At the PBEsol level, cubic Ru3CuSc4 in Im-3m shows a mean atomic volume of 16.0 A^3/atom.
According to sX-LDA, ZrSn2S5Se in P3m1 (-1.6% biaxial strain in the (0001) plane) has a mean atomic volume of 22.3 A^3/atom.
According to PET-OMAD-S (machine-learned potential), Au2CdSiSe4 in I-42m has a mean atomic volume of 24.8 A^3/atom.
According to LDA, tetragonal Zn3SrS4 in P4/mmm has a mean atomic volume of 18.4 A^3/atom.
According to PET-MAD-S 1.6 (machine-learned potential), Ti4Zn in I4/mmm (remark: doubtful: it relaxed to a cell whose proportions differ from the given one's by over 8%) has a mean atomic volume of 16.6 A^3/atom.
According to PBEsol, hexagonal Zn6HfSc2 in P6/mmm has a mean atomic volume of 16.4 A^3/atom.
According to SG4, orthorhombic Ga2In2AsSb3 in Pmm2 ((100) biaxial strain, ε = -1%) has a mean atomic volume of 29.5 A^3/atom.
According to vdW-DF2, PtRhAl2 in I4/mmm has a mean atomic volume of 15.0 A^3/atom.
At the AFQMC level, TlMgF3 fluoroperovskite (under an applied pressure of 8 GPa) shows a mean atomic volume of 12.6 A^3/atom.
According to WC, Ni2AuGa in P4/mmm has a mean atomic volume of 13.0 A^3/atom.
According to r2SCAN, triclinic K6B2Sb2AsP in P1 has a mean atomic volume of 33.7 A^3/atom.
At the PET-OMat-S (machine-learned potential) level, tetragonal AuRbC2 in P4_2/mmc shows a mean atomic volume of 28.5 A^3/atom.
According to r2SCAN, rhombohedral BiSr2SbO6 in R-3 has a mean atomic volume of 14.8 A^3/atom.
At the HSE03 level, FrRb3TeSe in I212121 shows a mean atomic volume of 50.6 A^3/atom.
At the MACE-MPA-0 (machine-learned potential) level, hexagonal ZnAu3 in P6_3/mmc shows a mean atomic volume of 17.2 A^3/atom. As measured, ZnAu3 (Cmce) has a volume of 16.26 Å³/atom (diffraction).
At the HSE06 level, monoclinic Li2SiSe3 in Cc shows a mean atomic volume of 22.9 A^3/atom.
According to PET-OMAD-S (machine-learned potential), orthorhombic Al4Ga2La in Cmmm has a mean atomic volume of 18.8 A^3/atom.
According to AM05, hexagonal KSe in P6_3/mmc has a mean atomic volume of 34.6 A^3/atom.
According to optPBE-vdW, trigonal Sn3GeS2Se6 in P3m1 (uniaxially strained by +2.4% along [1-100]) has a mean atomic volume of 26.3 A^3/atom.
According to r2SCAN, BaSrPd2Zn2 in P-3m1 has a mean atomic volume of 25.2 A^3/atom.
According to HSE06, hexagonal Al3Ga2ZnMg3 in P-62m has a mean atomic volume of 18.3 A^3/atom.
According to LC-ωPBE, tetragonal Ga4PAs2Sb in I-4 (uniaxially strained by -3% along [110]) has a mean atomic volume of 22.0 A^3/atom.
At the HSE06 level, SrRuRhAs2 in I-4m2 shows a mean atomic volume of 19.8 A^3/atom.
At the PBEsol level, orthorhombic In2AgBaGe in Imm2 shows a mean atomic volume of 25.3 A^3/atom.